Simulation summary

[PBE+U] Sr3Mn2SbO8 in Pmm2: calculated band gap on the k-point mesh, which may exceed the true gap (0 if below 0.1 eV) = 0.00 eV
[r2SCAN meta-GGA] cubic V3Si: electronic DOS in a window of about ±0.2 eV centered on the Fermi energy = 1.411 states/eV per atom, Voigt–Reuss–Hill shear modulus = 42.38 GPa, E_VRH = 119.0 GPa, elastic modulus C11 = 246.8 GPa, elastic modulus C12 = 186.1 GPa, elastic modulus C44 = 53.00 GPa; vs measured: Young's modulus 213 GPa (ultrasonic), C11 287.3 GPa (A15, single crystal, 298 K), C12 120.9 GPa (A15, single crystal, 298 K), C44 81 GPa (A15)
[DFT (PBEsol)] TeSe in P4/mmm, -0.75% uniaxial strain along [110]: atomic volume = 26.2 Å³/atom
[MACE-MPA-0 (machine-learned potential)] O3-NaCoO2 in R-3m: Voigt–Reuss–Hill shear modulus = 54.81 GPa, E_VRH = 135.6 GPa, elastic modulus C11 = 182.3 GPa, elastic modulus C12 = 57.84 GPa, elastic modulus C13 = 44.63 GPa, elastic modulus C33 = 127.6 GPa
[DFT (PBEsol)] ZnSnO2 (zinc tin oxide) in P4mm (remark: doubtful): directional harmonic mean hole mass ⟨1/mh*⟩⁻¹ = 1.043 m_0
[DFT (PBE)] intermetallic IrCoCu2Al4 in Cmm2, +2.25% strain applied along the [010] axis: length of lattice vector a = 5.046 Å, lattice parameter b = 8.216 Å, cell length c = 5.128 Å, crystal density = 7.593 g/cm^3, average nearest-neighbor distance = 2.532 Å, shortest center-to-vertex distance in the Co coordination polyhedron = 2.542 Å
[EAM (force field)] intermetallic Zr2CoCu in Pm, -0.75% strain applied along the [001] axis (remark: doubtful: it relaxed to a cell whose proportions differ from the given one's by over 8%): atomic volume = 16.2 Å³/atom
[AM05] ordered Ga0.5Al0.5Sb in R3m: bulk modulus B0 = 52 GPa
[HSE06 hybrid DFT] ordered Sc0.5In0.125Al0.375N in C2/m, +1% strain applied along the [100] axis: calculated energy band gap = 2.17 eV
[PBE0@PBE] MgGeN2 in R3m: calculated energy band gap = 2.14 eV; vs measured: MgGeN2 (Pna21): band gap 4.28 eV (film, optical transmittance)
[DFT-LDA] HfTaCN in R3m: length of lattice vector a = 3.146 Å, cell length c = 15.47 Å, crystal density = 14.48 g/cm^3, average nearest-neighbor distance = 2.209 Å
[DFT (PBE)] KGdIr2Se6 (potassium gadolinium iridium selenide) in P4/mmm, (001) plane strained biaxially by -1.2%: atomic volume = 23.6 Å³/atom
[mBJ] ordered MgSn0.5Ge0.5O3 in R3: directional harmonic mean hole mass ⟨1/mh*⟩⁻¹ = 2.295 m_0
[DFT (PBEsol)] intermetallic Fe5Co4Ni in Cmmm, (001) plane strained biaxially by +2.4%: atomic volume = 11.1 Å³/atom
[DFT-LDA] GeSb2Se4 in I-4m2, at a pressure of 6 GPa: volume change = -7.883 %
[GLLB-SC] MgCaO2 (magnesium calcium oxide) in R-3m, (11-20) plane strained biaxially by +2%: calculated energy band gap = 7.78 eV